First-principles data

Measurements on Sr2VO4 (I4/mmm) find a volume of 13.22 Å³/atom (diffraction). We ran r²SCAN on alpha-Sr2VO4 in I4/mmm and found that its volume per atom is 13.1 A^3/atom.
We ran PET-MAD-S 1.6 (machine-learned potential) on Zn5STe4 in R3m and found that its volume per atom is 26.7 A^3/atom.
Experimentally, unstrained MgO (Fm-3m) has a volume of 9.34 Å³/atom (diffraction). When MgO (uniaxial strain ∥ [110]: +0.8%) is calculated with rigid-ion Morse (force field), the volume per atom is 9.6 A^3/atom.
We ran BEEF-vdW on InAu2Bi in Pmmn and found that its volume per atom is 25.9 A^3/atom.